DFT results

HSE06@PBE predicts that O3Pb2Zn (P4mm) has a calculated bandgap energy of 2.51 eV.
HSE06@PBE gives Al6AsP5 (Cm) (constrained to the Ga6P5As lattice) a calculated bandgap energy of 1.06 eV.
revPBE gives CoFe3NiPt (P4mm) ((001) biaxial strain, ε = -0.5%) a calculated bandgap energy of 0.00 eV.
HSE06@PBE predicts that Cd4SSe5Zn2 (P3m1) ((0001) biaxial strain, ε = -0.5%) has a calculated bandgap energy of 1.48 eV.
r2SCAN predicts that CuPt-ordered InAlP2 (R3m) has a calculated bandgap energy of 1.70 eV. Experiment gives In0.5Al0.5P (zincblende random alloy, F-43m) a smallest direct gap of 2.6 eV (film, low-temperature optical absorption).
WC gives CuI2Na (P4/mmm) a calculated bandgap energy of 0.00 eV.
LDA predicts that greenockite (CdS) has a calculated bandgap energy of 0.99 eV. Experiment gives CdS (P63mc) a band gap of 2.5 eV (298 K).
HSE06@PBE gives LiLaSn2O6 (Fm-3m) a calculated bandgap energy of 3.13 eV.